Calculated properties

## Cd2HgZnS4 [P3m1], uniaxial [11-20] strain of -2%
HSE06@PBE results
theoretical minimum direct energy gap: 1.568 eV

## Al4PAs3 [Pmm2]
DFT-PBE results
theoretical minimum direct energy gap: 1.422 eV

## Sc2BiAlO6 [R3]
DFT (LDA) results
theoretical minimum direct energy gap: 2.580 eV

## 2H-lead(II) iodide
r2SCAN+D3(BJ) results
theoretical minimum direct energy gap: 2.633 eV
measured: band gap = 2.4 eV

## BiGe2InTe5 [P3m1]
HSEsol results
theoretical minimum direct energy gap: 0.967 eV

## boron nitride [Fmm2]
TPSS results
theoretical minimum direct energy gap: 4.671 eV
measured: BN (hexagonal (h-BN), P63/mmc): smallest direct gap = 6.45 eV (film, doped, 300 K, photocurrent excitation spectroscopy)

## Ba3SrSn4O12 [Pmm2]
HSEsol results
theoretical minimum direct energy gap: 2.808 eV

## MoSSe, free-standing 2D crystal, strained +4.8% along both in-plane axes
HSE06@PBE results
theoretical minimum direct energy gap: 1.716 eV

## titanium orthosilicate [C2], ε_biax = -1% in the (001) plane
DFT-PBE results
theoretical minimum direct energy gap: 4.029 eV

## 2H-SnS2 [P-3m1], +4.5% shear strain between [11-20] and [1-100]
GW (G0W0 from PBE) results
theoretical minimum direct energy gap: 2.574 eV
measured: unstrained SnS2 (CdI2 type (C6), P-3m1): smallest direct gap = 2.88 eV (direct transition, optical absorption)

## ZrSSe, free-standing 2D crystal
DFT (LDA) results
theoretical minimum direct energy gap: 0.599 eV

## wurtzite ZnTe [P63mc], +1.5% biaxial strain in the (0001) plane
PBE0@PBE results
theoretical minimum direct energy gap: 2.867 eV
measured: ZnTe (P63mc): band gap = 2.3 eV (nanostructure, micro-photoluminescence of single nanowires at room temperature)